{"formula": "SnMgTiTe4", "sg": "R3m", "case": "sheet, 2 layers", "xc": "DFT (LDA)", "magnetic moment per atom [μ_B/atom]": 0.06}
{"formula": "RhCo", "sg": "R-3m", "case": "(11-20) surface, 6.6 Å film", "xc": "AM05", "magnetic moment per atom [μ_B/atom]": 1.29}
{"formula": "Cr3Te2Se", "sg": "P-6m2", "xc": "DFT-PBE", "magnetic moment per atom [μ_B/atom]": 1.99}
{"formula": "tetragonal HfCoNiSi2", "sg": "I-4m2, tetragonal", "xc": "DFT-PBEsol", "magnetic moment per atom [μ_B/atom]": 0.15}
{"formula": "monoclinic CoNiBr4", "sg": "C2/m, monoclinic", "xc": "rev-vdW-DF2", "magnetic moment per atom [μ_B/atom]": 0.82}
{"formula": "tetragonal SrBaIrO4", "sg": "I4mm, tetragonal", "xc": "DFT-PBEsol", "remark": "doubtful", "magnetic moment per atom [μ_B/atom]": 0.04}
{"formula": "B2 GdCd", "xc": "DFT-r2SCAN", "magnetic moment per atom [μ_B/atom]": 3.91}
{"formula": "orthorhombic Fe3Co4Ni", "sg": "Amm2, orthorhombic", "xc": "DFT-PBE", "magnetic moment per atom [μ_B/atom]": 1.80}
{"formula": "rutile vanadium(IV) oxide", "case": "(100) surface plane, t_film = 9.1 Å", "xc": "DFT-PBE", "magnetic moment per atom [μ_B/atom]": 0.33}
{"formula": "hexagonal CoFe", "sg": "P-6m2, hexagonal", "case": "(11-20) surface plane, t_film = 7.5 Å", "xc": "DFT-PBE", "remark": "not the ground state", "magnetic moment per atom [μ_B/atom]": 2.29}
{"formula": "orthorhombic manganese(II) selenite", "sg": "Pnma, orthorhombic", "case": "(100) surface plane, t_film = 6.0 Å", "xc": "DFT-PBEsol", "remark": "not the ground state", "magnetic moment per atom [μ_B/atom]": 1.00}
{"formula": "tetragonal FeCoNi", "sg": "I4mm, tetragonal", "case": "(100) surface plane, t_film = 3.7 Å", "xc": "DFT-r2SCAN", "magnetic moment per atom [μ_B/atom]": 1.88}
{"formula": "orthorhombic RhCuF8", "sg": "Imm2, orthorhombic", "xc": "DFT (LDA)", "magnetic moment per atom [μ_B/atom]": 0.19}
{"formula": "L12 Ni3Mn", "sg": "Pm-3m, cubic", "case": "(111) surface plane, t_film = 4.0 Å", "xc": "DFT-PBE", "magnetic moment per atom [μ_B/atom]": 1.39}
{"formula": "trigonal CoCu2", "sg": "P-3m1, trigonal", "case": "(0001) surface plane, t_film = 6.3 Å", "xc": "DFT-PBEsol", "magnetic moment per atom [μ_B/atom]": 0.53}
{"formula": "Ni3Fe", "sg": "Pmmn", "xc": "DFT-PBE", "magnetic moment per atom [μ_B/atom]": 1.15, "experiment": "Ni3Fe (Pm-3m): saturation moment per atom = 1.183 μB (magnetic induction)"}